DFT results

Heusler TiPd2Al in Fm-3m, (110) surface, 19.7 Å film; SOGGA (remark: doubtful: it includes the strain energy of another functional's geometry); surface energy: 1.8 J/m²
rhombohedral Al4C3 in R-3m, Mn substituting for Al (site 2 of 2), 1 in 16; DFT-HSE06; computed widest gap near the Fermi level: 1.107 eV; computed gap between filled and empty levels: 0.000 eV; net spin moment of the cell: 4 μB; largest spin moment on one atom: 3.980 μB [expt.: undoped Al4C3 (R-3m): band gap 2.3 eV (single crystal, optical absorption)]
platinum disulphide in Pnnm, #58; vdW-DF3-opt1; density of states within about 0.4 eV of the Fermi level: 0.521 states/eV per atom
Al3P2As in Cmc21, Pb substituting for Al (site 2 of 3), 1 in 36; PET-MAD-S 1.6 (machine-learned potential); substitution energy: 2.0 eV
ErPtSb in F-43m; DFT-PBEsol; lattice constant a: 6.521 Å; density: 11.59 g/cm³; mean distance to the nearest neighbour: 2.824 Å; shortest distance between two atoms: 2.824 Å
Zr2V3Ir in R-3m, Pt substituting for Ir, 25% Pt; DFT-r2SCAN (remark: doubtful: the average over energy may be far from the value at the Fermi level itself, and can even change the other way); density of states within about 0.4 eV of the Fermi level: 0.793 states/eV per atom
Ru2Co2CuAl5 in P4/mmm, (110) surface, 8.4 Å film; DFT-PBEsol; work function: 4.9 eV
Mg4La2RhAg in Amm2, K substituting for La (13-fold site), 1 in 8; DFT-HSE06; density of states within about 0.4 eV of the Fermi level: 0.494 states/eV per atom